DFT results

trigonal CdCu$_4$Sr$_4$ [P$\bar{3}$m1] by r2SCAN → width of the hyperbolic range of photon energy 0.00 eV, chroma C* 16, lightness L* 82, redness a* 5, yellowness b* 15, least plasma energy over polarisations 3.57 eV
YbZn2P2 [P-3m1] by HSE06 → calculated least direct gap 1.44 eV
KN3 [C2/m] by r2SCAN (remark: without LO-TO splitting) → highest zone-center phonon frequency 2148 cm⁻¹ [observed: KN3 (I4/mcm): highest zone-centre phonon = 2030 cm⁻¹ (powder, IR spectroscopy)]
trigonal HfN$_2$SeZr [P$\bar{3}$m1] by r2SCAN → formation energy -1.89 eV per atom
K4AgCl5 [I4] by HSE06 → calculated band gap 4.67 eV
TlTaBr5Cl3 [P1] by r2SCAN+rVV10 (remark: without LO-TO splitting) → highest zone-center phonon frequency 367 cm⁻¹
WRePt [P-6m2] by PBEsol → density 20.84 g/cm³, states at Fermi level 1.14 per eV per atom
tetragonal CuH$_6$LiSr$_2$ [P4/mmm] by r2SCAN → formation energy -0.49 eV per atom
trigonal Cl$_6$Mg$_2$Sr [P$\bar{3}$1m] by r2SCAN → electronic permittivity 2.73
orthorhombic InLiS$_2$ [Cmmm] by Pollmann-Büttner model on r2SCAN, with the ions' screening → binding energy of the direct exciton with the ions' screening 0.0858 eV, radius of the direct exciton with the ions' screening 12.5 Å
monoclinic Cd$_2$Na$_3$O$_6$Ta [C2/m] by r2SCAN → volume 12.5 Å³ per atom
CsK2Sb [Fm-3m] by HSE06 → calculated least direct gap 1.61 eV [observed: band gap = 1.0 eV (cubic, AlCu2Mn type, p-type)]
orthorhombic Bi$_2$ClCsF$_6$ [Cmcm] by r2SCAN+rVV10 → static dielectric constant 24.4
α-B$_3$LaO$_6$ by r2SCAN+rVV10 → density 4.25 g/cm³, energy above competing phases 20 meV/atom, cohesive energy 7.04 eV/atom [observed: density = 4.18 g/cm³ (monoclinic, single crystal)]
ZrCuSi2 [P4/nmm] by r2SCAN → phonon-limited resistivity at 300 K along the best direction 19.23 μΩ cm, ratio of the highest to the lowest resistivity by direction 1.87, phonon-limited resistivity at 77 K by Ziman's formula in r2SCAN 2.14 μΩ cm, rise of the phonon-limited resistivity with temperature at 300 K in r2SCAN 0.40 % per K, Drude lifetime of the electrons at 300 K in r2SCAN 11.7 fs, plasma energy in r2SCAN 4.29 eV
tetragonal GaNaSe$_2$ [I4/mcm] by r2SCAN → mean electron effective mass 0.35 electron masses